Simulation summary

Pt$_4$Pd in R$\bar{3}$m, ε$_{biax}$ = +0.8% in the (0001) plane by PBE -> mean atomic volume 15.6 Å³ per atom
MgCdSnGeO$_6$ in R3 by PBEsol -> effective mass of electrons 0.23 mₑ
PtNi$_7$Ge$_7$Si in Cm, ε$_{biax}$ = +1.6% in the (001) plane by PBEsol (remark: doubtful) -> E(ε) − E(0) 4.104 meV/atom
La$_3$Ti$_2$ScO$_9$ in P4/mmm by PBEsol -> density ρ 6.320 g/cc, average nearest-neighbor distance ⟨d$_{NN}$⟩ 2.123 angstrom, lattice parameter along the a axis 3.943 angstrom, length of lattice vector c 11.85 angstrom, mean bond length between the Sc site and its 6 nearest neighbours 1.995 angstrom
ordered ZnS$_{0.5}$Se$_{0.5}$ in P3m1 by HSEsol -> calculated E$_g$^dir 2.339 eV
GePb4C5 in R3m by SCAN -> average DOS within approximately ±0.2 eV of the Fermi level 0.246 states/eV per atom
CoAl (cobalt aluminide) in C2/m by PBEsol -> net magnetization 0.10 μB/atom
Ba$_2$ZrTiO$_6$ in P4/mmm, uniaxial strain ε = -1.5% along [110] by r²SCAN -> average lateral strain 0.365 %
Sn$_2$GeSiO$_8$ in I$\bar{4}$ by SevenNet-l3i5+D3(BJ) (machine-learned potential) -> C44 32.03 GPa
GaInNAs in R3m, at a pressure of 4 GPa by rVV10 -> lattice parameter along the a axis 3.118 angstrom, length of lattice vector c 25.72 angstrom, density ρ 6.290 g/cc, average nearest-neighbor distance ⟨d$_{NN}$⟩ 2.159 angstrom, shortest Ga–neighbor distance in the first coordination shell 1.924 angstrom, first-shell Ga bond distance (max.) 1.924 angstrom
CaPbHf$_2$O$_6$ in P4/mmm by PBE -> density ρ 8.200 g/cc, average nearest-neighbor distance ⟨d$_{NN}$⟩ 2.230 angstrom, lattice parameter along the a axis 4.137 angstrom, length of lattice vector c 8.284 angstrom, mean bond length between the Hf site and its 6 nearest neighbours 2.070 angstrom
AgCuO in Cmme, at 2.5 GPa by PET-OMAD-S (machine-learned potential) -> mean atomic volume 13.8 Å³ per atom
2H-silicon by r²SCAN -> mean atomic volume 20.2 Å³ per atom; vs experimental value: Si (Fd-3m): volume 20.02 Å³/atom (diffraction)
GeBiSbTe4 in R-3m, at 2 GPa by r²SCAN+rVV10 -> lattice parameter along the a axis 4.243 angstrom, length of lattice vector c 81.42 angstrom, density ρ 7.171 g/cc, average nearest-neighbor distance ⟨d$_{NN}$⟩ 2.978 angstrom, shortest Te–neighbor distance in the first coordination shell 2.948 angstrom, first-shell Te bond distance (max.) 3.219 angstrom
γ-InSe in R3m by rev-vdW-DF2 -> bulk modulus K 26 GPa; vs experimental value: bulk modulus 35 GPa (3-layer polytype, ultrasonic measurement)
Ba3Sc2O6 in I4/mmm by MACE-MPA-0 (machine-learned potential) -> G$_{VRH}$ 42.83 GPa, VRH Young's modulus 111.6 GPa, C11 138.0 GPa, C12 89.55 GPa, C13 58.82 GPa, C33 158.2 GPa
Pb3HfZr2O9 in Cmmm by LDA -> density ρ 9.018 g/cc, average nearest-neighbor distance ⟨d$_{NN}$⟩ 2.162 angstrom, lattice parameter along the a axis 5.796 angstrom, b 17.54 angstrom, length of lattice vector c 4.081 angstrom, mean bond length between the Zr site and its 6 nearest neighbours 2.059 angstrom
Ga$_3$PAs$_2$ in P3m1, +0.75% shear deformation between [0001] and [1$\bar{1}$00] by HSE06@PBE -> calculated bandgap 1.28 eV
TiRh in P-6m2 by revPBE -> mean atomic volume 15.6 Å³ per atom; vs experimental value: TiRh (P4/mmm): volume 14.60 Å³/atom (diffraction)
CoPt$_3$Al$_6$ in P3m1, +2.4% (0001) biaxial strain, out-of-plane dimension fixed by EAM (force field) -> E(ε) − E(0) 10.86 meV/atom, mean in-plane normal stress in the tension-positive convention 3.904 GPa
Rb$_2$Te (rubidium telluride) in Fm$\bar{3}$m, lattice fixed to that of Rb$_2$Se by PBE -> calculated bandgap 2.18 eV; vs experimental value: unstrained Rb2Te (phase not stated): band gap 3.3 eV
MnFe$_3$ in C2/m, uniaxial strain ε = +4.5% along [001] by PBE -> net magnetization 0.00 μB/atom
AuCu$_3$InBi in P$\bar{6}$m2 by LDA (remark: doubtful: it includes the strain energy of another functional's geometry) -> E$_f$ 0.24 eV/atom
MgSnP$_2$ in R3m by HSE06 -> calculated bandgap 0.44 eV
ordered W$_{0.25}$Mo$_{0.75}$Se$_2$ in Pmm2 by GFN1-xTB (tight binding) (remark: doubtful: it relaxed to a cell whose proportions differ from the given one's by over 8%) -> effective mass of electrons 1.10 mₑ
ordered Sn$_{0.25}$Si$_{0.75}$ in R3m, lattice fixed to that of GeSi$_3$ by GFN1-xTB (tight binding) (remark: without LO-TO splitting) -> highest Γ-point phonon frequency 512 cm-1
ZrFePdSi2 in I-4m2 by PBEsol (remark: doubtful: it includes the strain energy of another functional's geometry) -> E$_f$ -0.75 eV/atom
Cs$_2$Sn$_2$Cl$_3$Br$_3$ in P$\bar{4}$m2, uniaxial strain ε = +1.2% along [100] by PBE -> E(ε) − E(0) 0.648 meV/atom, axial stress under uniaxial loading (tensile positive) 0.490 GPa
Ba$_3$ZrRu$_2$O$_9$ in P$\bar{3}$m1 by MACE-MPA-0 (machine-learned potential) -> C44 67.17 GPa
SiO$_2$ (silica) in C2, +2.4% shear deformation between [100] and [010] by BKS (force field) -> E(ε) − E(0) 0.457 meV/atom, shear stress 0.343 GPa
Pb$_3$Ge$_5$ in Pm by PET-OMAD-S (machine-learned potential) -> mean atomic volume 28.2 Å³ per atom
Pr7Fe4InGe12 in P4/m by PBE -> E$_f$ -0.58 eV/atom